hexagonal AsCaCdH (P6_3mc) (uniaxial strain ε = +1.5% along [11-20]) was studied in r2SCAN, where its calculated smallest direct gap equals 1.534 eV. Within TASK, orthorhombic Al3N2P (Imm2) (+1.6% biaxial (001) strain at constant perpendicular cell length) is found to have a calculated smallest direct gap of 0.633 eV. In the lab, Al0.5In0.5P (alloy, F-43m) shows a smallest direct gap of 2.69 eV (film, 5 K). Within HSE06, InAlP2 (P3m1) (-2.25% uniaxial strain along [0001], other dimensions held) is found to have a calculated smallest direct gap of 2.415 eV. Measurements on unstrained CdSiAs2 (I-42d) find a band gap of 1.55 eV. Within HSE06, chalcopyrite CdSiAs2 (I-42d) (+1% biaxial strain in the (100) plane) is found to have a calculated smallest direct gap of 1.362 eV, an energy relative to the unstrained cell of 1.502 meV/atom and a mean in-plane stress, positive in tension of 0.994 GPa. Within SOGGA11-X, GaAl2P3 (I-4m2) (+2.4% uniaxial strain along [001]) (remark: doubtful: the pseudopotential, basis or grid may have caused an error) is found to have a calculated smallest direct gap of 4.515 eV. trigonal LaO3Y (P-3m1) (P = 2.5 GPa) was studied in PBEsol, where its calculated smallest direct gap equals 3.845 eV. Within r2SCAN, cubic F6K2MgZn (Fm-3m) is found to have a calculated smallest direct gap of 6.560 eV. Within PBEsol, rhombohedral Cd5SSe5Zn (R3) is found to have a calculated smallest direct gap of 0.715 eV. Within DD-RSH-CAM, rhombohedral ClH3O (R3m) is found to have a calculated smallest direct gap of 9.315 eV. tetragonal AsCaMg2N (P4/mmm) was studied in N12-SX, where its calculated smallest direct gap equals 0.656 eV. Within SCAN, tetragonal Li5PSe (P4/mmm) (in the Li5PS lattice) is found to have a calculated smallest direct gap of 2.553 eV. Within r2SCAN0, monoclinic Pb6S3SnTe4 (Cm) is found to have a calculated smallest direct gap of 1.705 eV. Within HSE06, monoclinic As3Ba (C2/m) (+1.6% (001) biaxial strain) (remark: doubtful) is found to have a calculated smallest direct gap of 0.288 eV. As measured, Sc2Se3 (Fddd) has a band gap of 2.13 eV. Within HSE06, orthorhombic Sc2Se3 (Pnma) is found to have a calculated smallest direct gap of 0.889 eV. trigonal AlGa2InSb4 (P3m1) was studied in GW (G0W0@HSE06), where its calculated smallest direct gap equals 0.777 eV. CdB2GeO6 (R-3) (on the lattice of MgB2GeO6) was studied in PBEsol, where its calculated smallest direct gap equals 4.641 eV. Within r2SCAN0, cubic PPdSc (F-43m) is found to have a calculated smallest direct gap of 2.141 eV. trigonal Al5N6Sc (P31m) (in the GaAl5N6 lattice) was studied in LAK, where its calculated smallest direct gap equals 4.996 eV. Within r2SCAN0, tetragonal Bi2CaCs2Mg (P-4m2) is found to have a calculated smallest direct gap of 2.108 eV. Within HISS, monoclinic Cu2MgSeSiTe3 (Cm) (+0.75% (001) biaxial strain) is found to have a calculated smallest direct gap of 2.086 eV, an energy relative to the unstrained cell of 0.636 meV/atom and a mean in-plane stress, positive in tension of 0.512 GPa. Within LDA+U, Bi2Ti4O11 (C2/m) (+2% biaxial strain in the (001) plane) is found to have a calculated smallest direct gap of 2.722 eV. In the lab, unstrained MgTe4Zn3 (alloy, F-43m) shows a band gap of 2.4 eV (UV-vis-NIR transmittance). cubic MgTe4Zn3 (P-43m) (+3% (110) biaxial strain) was studied in GW (G0W0@PBE), where its calculated smallest direct gap equals 1.814 eV. Within HSE06, tetragonal As2Ga4NP (I-4) is found to have a calculated smallest direct gap of 1.257 eV. Within GLLB-SC, monoclinic AgCNO (P2_1/m) (-1% (001) biaxial strain) is found to have a calculated smallest direct gap of 5.008 eV. tetragonal HfI8Th (I-4m2) was studied in HSE06, where its calculated smallest direct gap equals 2.426 eV. Within evGW0@r2SCAN, tetragonal Cd2CuGaSe4 (I-42m) is found to have a calculated smallest direct gap of 0.808 eV. rhombohedral Li7O6Ta (R3) was studied in HISS, where its calculated smallest direct gap equals 7.204 eV. monoclinic Ag4CaS4Sr (C2/m) was studied in HSE06, where its calculated smallest direct gap equals 1.801 eV. Within HSE06+D3(BJ), monoclinic BaBi2O4 (C2/m) (+1.2% (100) biaxial strain) is found to have a calculated smallest direct gap of 3.680 eV, an energy relative to the unstrained cell of 1.380 meV/atom and a mean in-plane stress, positive in tension of 0.996 GPa. Within DD-RSH-CAM, trigonal MgO6TeZr (P312) (+3% (11-20) biaxial strain) is found to have a calculated smallest direct gap of 6.067 eV. Within HSE06, stannite-type Cu2GeTe4Zn is found to have a calculated smallest direct gap of 0.578 eV. Measurements on AlP (F-43m) at ambient pressure find a smallest direct gap of 3.56 eV (300 K). wurtzite AlP (P = 0.5 GPa) was studied in LDA, where its calculated smallest direct gap equals 2.285 eV.